[DFT-PBE] LaYNb2O8 in C2: formation energy per atom = -3.2 eV/atom
[PBE+U] MnGaAl3O7 in Cmme: maximum site-projected spin moment = 4.720 Bohr magnetons
[WC] rubidium tantalum niobium oxide Rb2TaNbO6 in Fm-3m: formation energy per atom = -2.6 eV/atom
[r2SCAN+rVV10] In3Al2P5 in R3m (remark: doubtful: it includes the strain energy of another functional's geometry): formation energy per atom = -0.5 eV/atom
[DFT-PBE] ordered Sn0.5Ge0.25Si0.25 in Pmm2, -1% (001) biaxial strain: frequency of the lowest Γ-point optical mode (negative values denote imaginary frequencies) = 56.66 1/cm
[DFT-PBE] lanthanum iron cobalt phosphide La2Fe9Co3P7 in P-6: maximum site-projected spin moment = 0.290 Bohr magnetons
[PW91] magnesium cadmium zinc oxide Mg2CdZnO4 in P4/mmm, -1.5% (100) biaxial strain, out-of-plane dimension fixed (remark: without LO-TO splitting): maximum zone-center phonon frequency (no LO-TO splitting) = 588 1/cm
[DFT-PBEsol] SnGe2SiO8 in P2/m: transverse acoustic velocity vT in polycrystalline form = 4.617 km/s, elastic-constant Debye temperature TD = 717.3 K
[LDA (VWN)] Ti-Nb-Mo-Al compound TiNbMoAl in F-43m (remark: doubtful): D(E) averaged from about 0.2 eV below to about 0.2 eV above EF = 0.401 states/eV per atom, mean carrier speed at the Fermi energy = 2.111 10⁵ m/s
[WC] PdNiGe in P4/nmm: D(E) averaged from about 0.2 eV below to about 0.2 eV above EF = 0.163 states/eV per atom
[rSCAN] ZrNbFe2 in Amm2 (remark: doubtful: it includes the strain energy of another functional's geometry): formation energy per atom = 0.2 eV/atom
[AM05+U] potassium lanthanum zirconium oxide KLaZrO4 in P4/nmm: calculated lowest direct band-gap energy E_dir = 3.623 eV
[DFT-r2SCAN] MoW3 in Fm-3m (remark: doubtful): mean carrier speed at the Fermi energy = 5.318 10⁵ m/s
[HSEsol] 4H-S2Sn: calculated lowest direct band-gap energy E_dir = 2.181 eV; vs experiment: S2Sn (CdI2 type, P-3m1): smallest direct gap = 2.88 eV (single crystal, forbidden direct transitions, optical absorption)
[r2SCAN+rVV10] SnBiSbSe4 in R3m: V/N = 28 A^3/atom
[DFT-PBE] scandium bismuth gallium oxide ScBiGa2O6 in R3: frequency of the lowest Γ-point optical mode (negative values denote imaginary frequencies) = 120.5 1/cm, ⟨ε∞⟩ = 5.555, polarization-averaged long-wavelength refractive index = 2.357, refractive index difference ne − no = -0.049
[DFT-PBE] Cs4BiTaCl12 in P-3m1: V/N = 38 A^3/atom
[PBE0@PBE] F2H2InLi in R3m, at 8 GPa: calculated lowest direct band-gap energy E_dir = 4.960 eV
[DFT (LDA)] diopside (CaMgSi2O6) in C2/c: V/N = 11 A^3/atom; vs experiment: volume = 10.93 Å³/atom (10 K, diffraction)
[rev-vdW-DF2] F2HP in P2_12_12_1, +2% (001) biaxial strain (remark: doubtful): directional harmonic mean hole mass ⟨1/mh*⟩⁻¹ = 1.768 m_0
[DFT-r2SCAN] L10 PtZn in P4/mmm, +1% biaxial strain in the (001) plane: D(E) averaged from about 0.2 eV below to about 0.2 eV above EF = 0.202 states/eV per atom, mean carrier speed at the Fermi energy = 11.73 10⁵ m/s
[PET-MAD-S 1.6 (machine-learned potential)] spinel MgIn2O4 in Fd-3m: V/N = 13 A^3/atom
[DFT-r2SCAN] In-Bi compound InBi in Pmmn: formation energy per atom = 0.0 eV/atom
[DFT-PBEsol] strontium zirconium lead oxide Sr2ZrPbO6 in Pmm2, at 6 GPa: electron effective mass = 0.28 m_0